r2SCAN gives ZnAl2S4 (Fd-3m) an electron effective mass of 0.39 m_e. PBE+D3(BJ) gives sodium germanide (NaGe3) (Pm-3m) a lowest optical phonon at the zone centre (negative if imaginary) of -59.88 cm⁻¹. EAM (force field) gives PtCuAl3 intermetallic (P3m1) (remark: doubtful: it relaxed to a cell whose proportions differ from the given one's by over 8%) a volume of 15.8 Å³/atom. PBEsol gives titanium niobium boride (TiNb2B6) (R-3m) a shear modulus (Hill average) of 242.9 GPa, a Young's modulus (Hill average) of 570.6 GPa, a highest zone-centre vibration of the computed cell of 848.1 cm⁻¹, a Poisson's ratio (Hill average) of 0.174, a longitudinal speed of sound in a polycrystal of 9.954 km/s and a transverse speed of sound in a polycrystal of 6.251 km/s. PBEsol predicts that titanium tungsten nitride (TiWN) (P3m1) (on the lattice of TiWC) has a calculated band gap of 0.00 eV. PBEsol gives lithium metaarsenate (R-3c) (remark: doubtful) a hole mass (harmonic mean over directions) of 1.356 m_e. LDA gives rock-salt NaCl (Fm-3m) (at 6 GPa) (remark: without LO-TO splitting) a highest zone-center phonon of 254 cm-1. When NaCl (Fm-3m) is measured, the highest zone-centre phonon is 164 cm⁻¹ (film, far-infrared transmission). PBEsol predicts that nickel monoboride (Cmcm) (-2.4% biaxial strain in the (100) plane) has a longest distance from B to its first shell of neighbours of 1.752 Å and a strain normal to the (100) plane of 2.903 %. LAK predicts that KTaO3 (Pm-3m) has a calculated smallest direct gap of 3.482 eV. In experiments on KTaO3 (Pm-3m), the smallest direct gap is 4.15 eV (295 K, spectroscopic ellipsometry). PBEsol gives MgO (Fm-3m) (at 3 GPa) a volume of 9.2 Å³/atom. Experiment gives MgO (Fm-3m) at ambient pressure a volume of 9.33 Å³/atom (298 K, diffraction). PBEsol predicts that δ′-NbN (P63/mmc) (+2% biaxial strain in the (0001) plane, other dimensions held) has a density of states within about 0.2 eV of the Fermi level of 0.224 states/eV per atom, a mean Fermi velocity of 4.710 10⁵ m/s, a Drude plasma energy (mean over directions) of 3.527 eV, a Drude plasma energy (in the basal plane) of 3.278 eV, a Drude plasma energy (along c) of 3.979 eV and a resistivity times mean free path, ρλ (mean over directions) of 19.78 10⁻¹⁶ Ω m². Measurements on NbN (Fm-3m) find a plasma energy of 7.17 eV (film, 295 K, Drude-Lorentz fit to published optical spectra). LDA gives Ca1 Ge1 H1 Sc1 (P-6m2) a density of states within about 0.2 eV of the Fermi level of 0.140 states/eV per atom, a shear modulus (Hill average) of 28.48 GPa, a Young's modulus (Hill average) of 74.32 GPa, a Poisson's ratio (Hill average) of 0.305, a longitudinal speed of sound in a polycrystal of 5.275 km/s and a transverse speed of sound in a polycrystal of 2.796 km/s. PBEsol gives pyrite-type nickel diphosphide a shear modulus (Hill average) of 103.1 GPa, a Young's modulus (Hill average) of 256.1 GPa, an elastic constant C11 of 374.4 GPa, an elastic constant C12 of 60.67 GPa, an elastic constant C44 of 77.41 GPa and a Poisson's ratio (Hill average) of 0.242. PBEsol gives yttrium carbide (YC6) (Pm-3m) a volume of 8.9 Å³/atom. LDA predicts that rock-salt barium sulfide (Fm-3m) (at 1 GPa) has a birefringence (extraordinary less ordinary index) of 0.000. WC predicts that Nb6GaSn intermetallic (Pm-3) (remark: doubtful: it includes the strain energy of another functional's geometry) has an energy of mixing from Nb3Sn and Nb3Ga in the Pm-3n structure of 14.37 meV/atom. PBEsol predicts that ilmenite cadmium titanate (R-3) has an elastic constant C33 of 214.2 GPa, an elastic constant C44 of 39.28 GPa, a Poisson's ratio (Hill average) of 0.357, a longitudinal speed of sound in a polycrystal of 6.360 km/s, a transverse speed of sound in a polycrystal of 2.996 km/s and an elastic Debye temperature of 441.2 K. When CdTiO3 (R-3) is measured, the longitudinal speed of sound is 6.49 km/s (ilmenite structure, polycrystal) and the transverse speed of sound is 3.23 km/s (ilmenite structure, polycrystal). LDA gives YP (Fm-3m) a volume of 21.4 Å³/atom. When it is measured, the volume is 22.69 Å³/atom (diffraction). PBEsol gives HfNi2Sn intermetallic (Fm-3m) (on the lattice of TiNi2Sn) a density of states within about 0.2 eV of the Fermi level of 0.481 states/eV per atom, a mean Fermi velocity of 4.215 10⁵ m/s, a shear modulus (Hill average) of 72.51 GPa, a Young's modulus (Hill average) of 197.7 GPa, an elastic constant C11 of 291.0 GPa and an elastic constant C12 of 215.5 GPa. PBEsol predicts that C1 Ge1 Si2 (P-4m2) has a volume of 15.0 Å³/atom. PBEsol gives δ′-LiAl3 (Pm-3m) a density of states within about 0.2 eV of the Fermi level of 0.327 states/eV per atom, a mean Fermi velocity of 11.54 10⁵ m/s, a shear modulus (Hill average) of 43.44 GPa, a Young's modulus (Hill average) of 107.2 GPa, an elastic constant C11 of 127.7 GPa and an elastic constant C12 of 36.92 GPa. r2SCAN predicts that Nb (Im-3m) (remark: doubtful) has an electron-phonon coupling constant λ of 1.576. When it is measured, the electron–phonon coupling constant is 0.98 (tunnelling). r2SCAN+rVV10 predicts that orthorhombic osmium diboride (Pmmn) has a calculated band gap of 0.00 eV. In experiments on OsB2 (Pmmn), the band gap is 0 eV (orthorhombic, metallic, no gap). PBEsol gives In2 N1 Sb1 (R3m) a resistivity times mean free path, ρλ (along c) of 29.84 10⁻¹⁶ Ω m². PBEsol+SOC gives ordered Ge0.25Si0.75 (P3m1) (remark: doubtful: the gap is so narrow that the bands may be inverted) an electron effective mass of 0.27 m_e. PBEsol gives oldhamite (calcium sulfide) a bulk modulus of 62 GPa. As measured, it has a bulk modulus of 64 GPa. PBEsol predicts that lutetium (P63/mmc) has a bulk modulus of 51 GPa. Experiment gives it a bulk modulus of 47.4 GPa (298 K). PBEsol predicts that alpha-germanium telluride (R3m) (at 2 GPa) has a shear modulus (Hill average) of 40.49 GPa, a Young's modulus (Hill average) of 97.73 GPa, an elastic constant C11 of 122.6 GPa, an elastic constant C12 of 22.70 GPa and an elastic constant C13 of 35.67 GPa. In the lab, GeTe (R3m) at ambient pressure shows a shear modulus of 23.4 GPa (ultrasonic pulse-echo time of flight). In the lab, GeTe (rhombohedral, R3m) at ambient pressure shows a Young's modulus of 58.5 GPa (ceramic, 300 K, derived from ultrasonic sound velocities). PBEsol gives ordered ZnSe0.5Te0.5 (P-4m2) (+2% uniaxial strain along [001]) a lattice constant a of 4.117 Å, a lattice constant c of 5.959 Å, a density of 5.546 g/cm³, a mean distance to the nearest neighbour of 2.511 Å, a shortest distance from Se to its first shell of neighbours of 2.480 Å and a longest distance from Se to its first shell of neighbours of 2.480 Å. PBEsol gives ordered Sn0.375Si0.625 (P-4m2) a volume of 25.0 Å³/atom. PBEsol predicts that titanium zirconium nitride (TiZr2N3) (I4/mmm) has a resistivity times mean free path, ρλ (along c) of 10.31 10⁻¹⁶ Ω m². PBEsol predicts that zirconium niobium carbide (ZrNbC) (R3m) has a density of states within about 0.2 eV of the Fermi level of 0.670 states/eV per atom, a mean Fermi velocity of 3.822 10⁵ m/s, a shear modulus (Hill average) of 42.04 GPa, a Young's modulus (Hill average) of 116.6 GPa, an elastic constant C11 of 302.1 GPa and an elastic constant C12 of 117.0 GPa.